Calculated properties

We ran OFR2 on ZnTe (space group F-43m) and found that its volume is 27.8 Å³/atom. As measured, it has a volume of 28.22 Å³/atom (diffraction). When orthorhombic CsPbBr3 (space group Pnma) (+1.6% uniaxial strain along [001], other dimensions held) is calculated with DFT-PBEsol, the lowest optical phonon at the zone centre (negative if imaginary) is 17.66 cm⁻¹, the mean electronic relative permittivity is 4.026 and the long-wavelength refractive index (mean over directions) is 2.007. We ran HISS on monoclinic Ba2LaLuPd4P4 (space group C2/m, no. 12) and found that its calculated band gap is 0.00 eV. When tetragonal Cd2SiS4 (space group I-42m, no. 121) (+1% axial strain in the [100] direction) is calculated with DFT-r2SCAN, the energy relative to the unstrained cell is 0.230 meV/atom and the uniaxial stress, positive in tension is 0.301 GPa. When rhombohedral FeInF6 (space group R-3, no. 148) is calculated with MACE-MPA-0 (machine-learned potential) (remark: not the ground state), the lowest optical phonon at the zone centre (negative if imaginary) is 71.40 cm⁻¹. We ran DFT-PBEsol on rhombohedral Mg2Zn3Al (space group R-3m, no. 166) (ε_biax = +1.6% in the (0001) plane, all other strains zero) (remark: without LO-TO splitting) and found that its highest zone-center phonon frequency is 337 cm-1. When orthorhombic AgSn2Te3 (space group Immm, no. 71) is calculated with DFT (LDA), the volume is 27.6 Å³/atom. When rhombohedral Cd2HfSnO6 (space group R3, no. 146) ((0001)-plane biaxial strain: +3%) is calculated with DFT-r2SCAN, the lattice constant a is 5.701 Å, the lattice constant c is 13.76 Å, the density is 7.951 g/cm³, the mean distance to the nearest neighbour is 2.116 Å, the shortest distance from Cd to its first shell of neighbours is 2.258 Å and the longest distance from Cd to its first shell of neighbours is 2.266 Å. When tetragonal Ca8SnGeP2 (space group I4/mmm, no. 139) (at p = 2 GPa) is calculated with DFT-r2SCAN, the lattice constant a is 6.990 Å, the lattice constant c is 13.92 Å, the density is 2.801 g/cm³, the mean distance to the nearest neighbour is 3.000 Å, the shortest distance from Ca to its first shell of neighbours is 2.988 Å and the longest distance from Ca to its first shell of neighbours is 3.606 Å. We ran SevenNet-0 (machine-learned potential) on orthorhombic Ag3AuCu2Sn2 (space group Amm2, no. 38) (remark: without LO-TO splitting) and found that its highest zone-center phonon frequency is 159 cm-1. When hexagonal SrAuP (space group P-6m2, no. 187) is calculated with DFT-HSE06 (remark: without LO-TO splitting), the highest zone-center phonon frequency is 221 cm-1. We ran rSCAN on orthorhombic CuAl3 (space group Pmmn, no. 59) and found that its calculated band gap is 0.00 eV. When orthorhombic PbO2 (space group Pnma, no. 62) is calculated with DFT-r2SCAN, the volume is 13.3 Å³/atom. Measurements on PbO2 (P42/mnm) find a volume of 13.87 Å³/atom (diffraction). We ran DFT-PBEsol on BaInAlGe2 (space group P3m1) and found that its lowest optical phonon at the zone centre (negative if imaginary) is 52.11 cm⁻¹. When tetragonal Y2RuAl (space group P4/mmm, no. 123) is calculated with MACE-MPA-0 (machine-learned potential) (remark: without LO-TO splitting), the highest zone-center phonon frequency is 208 cm-1. We ran r²SCAN+rVV10 on orthorhombic Cu2Al (space group Cmmm, no. 65) and found that its density of states within about 0.2 eV of the Fermi level is 0.236 states/eV per atom.